First-principles data

Calculations on the (100) surface of GaAl4As5 (space group I-4) (18.0 Å film) with GGA-PBEsol yield an ionization potential of 5.0 eV.
Calculations on the (111) facet of ceria (cerium(IV) oxide) (space group Fm-3m) (film thickness 6.3 Å) with HSEsol yield an ionization potential of 7.2 eV. In experiments on CeO2 (Fm-3m), the ionisation energy is 7.7 eV (film, (111) face, photoelectron spectroscopy).
Calculations on the (010) surface of Ga2Al3P2As3 (space group Cm) (4.0 Å film) with HSE06@PBE yield an ionization potential of 6.0 eV.
With GGA-PBE, we obtain for the (010) facet of Li2TaNbO6 (space group Amm2) (film thickness 13.3 Å) an ionization potential of 7.6 eV.
With HSE06, we obtain for the (001) facet of rock-salt tin(II) selenide (film thickness 6.0 Å) an ionization potential of 4.6 eV. When SnSe (orthorhombic (GeS-type, Pnma)) is measured, the ionisation energy is 4.92 eV ((100) face, XPS secondary cut-off).
With LDA, we obtain for the (010) facet of InGa3AsPSb2 (space group Cm) (film thickness 6.3 Å) an ionization potential of 5.0 eV.
Calculations on the (010) facet of InGaAlAs3 (space group Imm2) (film thickness 10.3 Å) with GGA-PBEsol yield an ionization potential of 5.0 eV.
With LDA, we obtain for the (100) facet of Ga3Al2As5 (space group Imm2) (film thickness 8.1 Å) an ionization potential of 5.2 eV.
Calculations on the (0001) facet of α-quartz silicon dioxide (space group P3121) (film thickness 10.9 Å) with HSE06@PBE yield an ionization potential of 9.7 eV. In the lab, SiO2 (amorphous) shows an ionisation energy of 9.4 eV.
With PW91, we obtain for the (010) facet of Sb4S3Te3 (space group C2/m) (film thickness 4.1 Å) an ionization potential of 5.0 eV.
Calculations on the (110) facet of cubic gallium(III) nitride (film thickness 14.6 Å) with GGA-PBEsol yield an ionization potential of 5.8 eV. As measured, GaN (P63mc) has an ionisation energy of 7.5 eV (p-type; sum of electron affinity and band gap).
With GGA-PBE, we obtain for the (11-20) facet of Zn2SSe (space group R3m) (film thickness 4.0 Å) an ionization potential of 6.0 eV.